Computed values

crystal & symmetry & system & functional & remark & result & measured \\
\hline
Cu2NCl & P3m1, No. 156 & - & AM05 & - & volume 14 Å³/atom & - \\
HfSi3O8 & P3m1, No. 156 & - & GGA-PBEsol & - & calculated density 2.731 g/cc; mean distance to the closest neighbouring atom 1.639 Å; lattice constant a 5.441 Å; length of lattice vector c 9.265 Å; ⟨d⟩ from the Hf site to its 4 NNs 1.900 Å & - \\
ordered In0.5Al0.5GaAsBi & Pm, No. 6 & - & LDA & - & volume 28 Å³/atom & - \\
α-zirconium monosilicide & - & +3% biaxial strain in the (001) plane & PET-OMat-S (machine-learned potential) & - & strain energy per atom 25.92 meV per atom; average in-plane normal stress (+ tensile, − compressive) 7.450 GPa & - \\
D022 Pd3Ta & - & - & PET-MAD-S 1.6 (machine-learned potential) & - & volume 15 Å³/atom & volume 15.01 Å³/atom (diffraction) \\
Na6GeTe & P-6m2 & - & PET-OMat-S (machine-learned potential) & without LO-TO splitting & top zone-centre optical mode 184 cm^-1 & - \\
TaP (tantalum phosphide) & P-6m2, No. 187 & on the lattice of MoP & PET-OMAD-S (machine-learned potential) & - & C44 271.8 GPa & - \\
AlB2-type tantalum diboride & P6/mmm, No. 191 & -0.75% biaxial strain in the (0001) plane & GGA-PBEsol & without LO-TO splitting & top zone-centre optical mode 844 cm^-1 & - \\
Li2HfO3 & C2/c & - & GGA-PBE & - & volume 10 Å³/atom & - \\
HgCdSTe & R3m & -0.75% biaxial strain in the (10-10) plane & GGA-PBEsol & - & volume 29 Å³/atom & - \\
In2Te5 & I4/m & - & GGA-PBE & doubtful: the k-points may have missed a band edge, or a crossing of bands & calculated bandgap energy 0.8 eV & - \\
Al4MgGeN6 & Cm, No. 8 & - & PET-OMAD-S (machine-learned potential) & - & shear modulus (VRH average) 102.8 GPa; E_VRH 258.6 GPa; ν_VRH 0.258; speed of sound (longitudinal, polycrystalline) 9.271 km s⁻¹; shear sound speed (polycrystalline) 5.295 km s⁻¹; Debye temperature from elastic wave velocities 790.0 K & - \\
SnCO4 & P2_1, No. 4 & - & GGA-PBEsol & - & electron band mass 0.46 m0 & - \\
Hf2CN & C2/m, No. 12 & - & LDA & - & E_form -1.8 eV atom⁻¹ & - \\
Ti2ZrPb3O9 & Cmm2, No. 35 & - & GGA-PBE & doubtful: it includes the strain energy of another functional's geometry & E_form -2.4 eV atom⁻¹ & - \\
MoSSe & - & sheet, -0.75% uniaxial strain in its plane, at right angles to a shortest lattice vector & GGA-PBE & - & electron band mass 0.52 m0 & - \\
MoW2GeSi5 & Cm, No. 8 & - & PW91 & - & density of states within about 0.2 eV of the Fermi energy 0.109 states/eV per atom & - \\
OsSbSe & P2_1/c, No. 14 & +0.8% biaxial strain in the (001) plane & GGA-PBEsol & - & volume 20 Å³/atom & - \\
Zn3Mg4O7 & Cm, No. 8 & +1.5% uniaxial strain along [001] & GGA-PBEsol & doubtful & hole effective mass m_h* harmonically averaged over directions 1.415 m0 & - \\
Fe2Co & Fmmm, No. 69 & -1% biaxial strain in the (001) plane & MACE-MPA-0 (machine-learned potential) & - & strain energy per atom 2.976 meV per atom; average in-plane normal stress (+ tensile, − compressive) -4.136 GPa & - \\
H2NiO2 & P-3m1 & at 0.5 GPa & B3LYP & - & largest single-site spin moment (m_max) 1.686 μ_B & H2NiO2 (beta, brucite type, P-3m1) at ambient pressure: ordered moment 2 μB (powder, for Ni, neutron diffraction) \\
ScN (scandium nitride) & P6_3/mmc, No. 194 & +1.5% biaxial strain in the (0001) plane, other dimensions held & LDA & doubtful: the gap is so narrow that the bands may be inverted & electron band mass 0.33 m0 & - \\
ordered PtNiSi0.5Ge1.5 & Pm, No. 6 & - & MACE-MPA-0 (machine-learned potential) & without LO-TO splitting & top zone-centre optical mode 363 cm^-1 & - \\
Hf3O8 & Cmmm, No. 65 & - & GGA-PBE & doubtful & density of states within about 0.4 eV of the Fermi energy 1.145 states/eV per atom & - \\
Ti2PbSrO6 & P4mm, No. 99 & - & MACE-MPA-0 (machine-learned potential) & - & volume 13 Å³/atom & - \\
SiO2 (silica) & Fddd, No. 70 & +3.6% uniaxial strain along [001], other dimensions held & GGA-PBEsol & - & mean distance to the closest neighbouring atom 1.630 Å; shortest O–X distance (X in the first shell) 1.627 Å; longest O bond length in the first coordination shell 1.636 Å & - \\
CsK3 & Fm-3m & - & PBE+D4 & - & frequency of the lowest Γ-point optical mode (negative values denote imaginary frequencies) 46.47 cm^-1 & - \\
wurtzite MgO & P63mc & +3% biaxial strain in the (11-20) plane & vdW-DF & without LO-TO splitting & top zone-centre optical mode 511 cm^-1 & unstrained MgO (rocksalt, Fm-3m): highest zone-centre phonon 396 cm⁻¹ (single crystal, 300 K, infrared spectroscopic ellipsometry) \\
AlAg6Sb & Pmm2, No. 25 & - & PET-OMAD-S (machine-learned potential) & - & E_form 0.0 eV atom⁻¹ & - \\
TiReS3Se & P3m1 & -3% biaxial strain in the (0001) plane & PBE+D3(BJ) & - & magnetization M 0.0 μB per atom & - \\
InSe (indium monoselenide) & Pnnm, No. 58 & on the lattice of InS & GGA-PBEsol & without LO-TO splitting & top zone-centre optical mode 245 cm^-1 & unstrained InSe (gamma (layered), R3m): highest zone-centre phonon 227 cm⁻¹ (Raman) \\
Pb3Si3CGe5 & P3m1, No. 156 & - & PET-OMat-S (machine-learned potential) & - & C44 26.33 GPa & - \\